{"formula": "PbSnBr2I2", "sg": "R3m", "case": "neutral I vacancy (next to 3 Sn), 24-atom cell, from the pure elements", "xc": "GGA-PBE", "remark": "doubtful: it includes the strain energy of another functional's geometry", "formation energy E_f [eV]": 2.11}
{"formula": "C54 TiGe2", "sg": "Fddd, no. 70", "case": "(001) surface plane, 6.6 Å film", "xc": "MACE-MPA-0 (machine-learned potential)", "surface formation energy [J/m2]": 1.40}
{"formula": "tetragonal HfSnO4", "sg": "P-421m, no. 113", "case": "(100) surface plane, 9.7 Å film", "xc": "GGA-PBE", "electron affinity [eV]": 5.45}
{"formula": "hcp Ir", "case": "(10-10) surface plane, 14.1 Å film", "xc": "GGA-PBEsol", "surface formation energy [J/m2]": 2.70}
{"formula": "rhombohedral SrPbTiSnO6", "sg": "R3m, no. 160", "xc": "GGA-PBE", "E_form [eV atom⁻¹]": -2.25}
{"formula": "monoclinic Zr4CN3", "sg": "C2/m, no. 12", "xc": "SevenNet-l3i5 (machine-learned potential)", "E_form [eV atom⁻¹]": -1.45}
{"formula": "monoclinic ordered CoAs0.5Sb0.5", "sg": "Cm, no. 8", "case": "(010) surface plane, 5.5 Å film", "xc": "GGA-PBEsol", "surface formation energy [J/m2]": 1.54}
{"formula": "β-InSe", "sg": "P63/mmc, no. 194", "case": "freestanding sheet, 1 layer", "xc": "PBE+D3(BJ)", "electron affinity [eV]": 4.36, "lab value": "InSe (layered, R3m): electron affinity = 4.45 eV (few layers)"}
{"formula": "Al6P3As2Sb", "sg": "C2", "case": "(100) surface, 6.0 Å film", "xc": "GGA-PBEsol", "mean nearest-neighbor separation [Å]": 2.392, "slab thickness between the outermost nuclei [Å]": 4.574, "smallest interatomic separation [Å]": 2.340}
{"formula": "wurtzite MgTe", "sg": "P63mc", "case": "(11-20) surface, 16.0 Å film", "xc": "MACE-MPA-0 (machine-learned potential)", "surface formation energy [J/m2]": 0.29}
{"formula": "ordered AlSe0.5S0.5", "case": "freestanding sheet", "xc": "r²SCAN", "valence band maximum below the vacuum level [eV]": 6.20}
{"formula": "tetragonal YNi2P2", "sg": "I4/mmm, no. 139", "case": "(100) surface plane, 5.7 Å film", "xc": "GGA-PBEsol", "DOS within ~0.2 eV of EF [states/eV per atom]": 0.586}
{"formula": "Ag", "case": "(001) surface plane, 14.2 Å film", "xc": "rev-vdW-DF2", "remark": "doubtful: it includes the strain energy of another functional's geometry", "surface formation energy [J/m2]": 1.04, "lab value": "Ag (Fm-3m): mean surface energy = 1.14 J/m²"}
{"formula": "tetragonal MgSb2O6", "sg": "P42/mnm, no. 136", "case": "(100) surface plane, 4.7 Å film", "xc": "r2SCAN+D4", "electron affinity [eV]": 6.11}
{"formula": "Sr", "case": "(10-10) film, about 7 Å thick", "xc": "RPBE", "vacuum work function [eV]": 2.46}
{"formula": "hexagonal Ni3N", "case": "(11-20) surface plane, 6.9 Å film", "xc": "GGA-PBEsol", "remark": "doubtful: it includes the strain energy of another functional's geometry", "surface formation energy [J/m2]": 2.35}
{"formula": "orthorhombic ordered ZnS0.5Se0.5", "sg": "Pmc21, no. 26", "xc": "Stillinger-Weber (force field)", "V/N [A^3/atom]": 21.5}
{"formula": "In2GaN3", "sg": "Cmc21", "case": "(100) surface, 15.6 Å film", "xc": "DFT-LDA", "surface formation energy [J/m2]": 1.73}
{"formula": "trigonal Pb3S2Se", "sg": "P-3m1, no. 164", "case": "(11-20) surface plane, 4.2 Å film", "xc": "LAK", "electron affinity [eV]": 2.93}
{"formula": "hexagonal CrP", "sg": "P63/mmc, no. 194", "case": "(11-20) surface plane, 9.1 Å film", "xc": "DFT-LDA", "remark": "doubtful", "mean nearest-neighbor separation [Å]": 2.215, "slab thickness between the outermost nuclei [Å]": 7.745, "smallest interatomic separation [Å]": 2.139}
{"formula": "orthorhombic WMo2", "sg": "Fmmm, no. 69", "case": "(001) surface plane, 13.3 Å film", "xc": "GGA-PBEsol", "mean nearest-neighbor separation [Å]": 2.666, "slab thickness between the outermost nuclei [Å]": 10.92, "smallest interatomic separation [Å]": 2.643}
{"formula": "cubic Cs2GeCl6", "sg": "Fm-3m, no. 225", "case": "neutral Cs_{i} center, 36-atom cell", "xc": "optB86b-vdW", "remark": "doubtful", "M_tot per cell [μB]": 0.002, "maximum local spin moment [μB]": 0.000}
{"formula": "D03-ordered Fe3Al", "case": "(110) surface plane, 4.0 Å film", "xc": "DFT-LDA", "magnetic moment [μB/atom]": 1.60}
{"formula": "rock-salt BaS", "case": "(110) surface plane, 6.7 Å film", "xc": "PBE+D3(BJ)", "electron affinity [eV]": 2.27, "lab value": "BaS (cubic, Fm-3m): electron affinity = 0.84 eV (800 K)"}